Computed values

Compound, Symmetry, Case, lab value, Functional, Remark, Result
ordered Hf₀.₇₅Ti₀.₂₅N, "Pm3̄m, #221", (001)-plane biaxial strain: +1.5%, -, PET-OMAD-S (machine-learned potential), -, volume 11.2 Å³/atom
GeSi₁₁, "P4̄m2, #115", -, -, GFN1-xTB (tight binding), -, hole eff. mass (directional harmonic avg.) 0.290 m0
InBSb₂, "R3m, #160", -, -, PBE, -, average DOS within approximately ±0.2 eV of the Fermi level 0.213 states/eV per atom; Fermi velocity averaged over the Fermi surface 4.591 10⁵ m/s; G_Hill 21.31 GPa; VRH-averaged elastic modulus E 55.93 GPa; elastic modulus C11 66.89 GPa; elastic modulus C12 33.24 GPa
NbVO₅, "Cm, #8", -, -, PBEsol, doubtful, unit-cell parameter c 4.011 angstrom; d_min(V–first shell) 1.590 angstrom
Sb2O2BrI, P4mm, -, -, PBE+D3, doubtful, hole eff. mass (directional harmonic avg.) 0.574 m0
barium titanium oxide, "Amm2, #38", uniaxial strain ∥ [100]: +3%, "unstrained BaTiO3 (P4mm): smallest direct gap 3.05 eV (298 K, optical absorption)", HSE06, -, calculated direct band gap 3.957 eV
vacancy-ordered double perovskite cesium hexaiodostannate(IV), -, -, -, LDA, without LO-TO splitting, highest optical phonon frequency at Γ 159 1/cm
HfWTi₂O₈, "C222, #21", (001)-plane biaxial strain: +2%, -, PBEsol, -, "average DOS within approximately ±0.4 eV of the Fermi level 0.493 states/eV per atom; spin polarisation of the electronic states near the Fermi level 53.11 %; largest local magnetic moment (spin contribution) 0.546 μ_B; E_strain 4.584 meV atom⁻¹; average in-plane normal stress (+ tensile, − compressive) 3.082 GPa"
Y3In5N8, Cmm2, +2.4% biaxial strain in the (001) plane, -, PET-OMAD-S (machine-learned potential), -, volume 13.7 Å³/atom
SrAl₂SnO₆, "Imm2, #44", at 3 GPa, -, PBE, -, unit-cell edge length a 5.430 angstrom; cell parameter along the b axis 7.517 angstrom; unit-cell parameter c 5.201 angstrom; ρ_calc 5.574 g cm⁻³; avg. NN distance rNN 1.959 angstrom; mean Sn-site bond distance (CN = 5) 2.121 angstrom
hexagonal close-packed technetium, -, at 20 GPa, Tc (P63/mmc) at ambient pressure: volume 14.30 Å³/atom (diffraction), PBEsol, -, volume 13.2 Å³/atom
Ti₃Nb₂Ru₅, "P2/m, #10", "uniaxial [100] strain of +1.6%, laterally clamped", -, SCAN, -, calculated band gap Eg 0.00 eV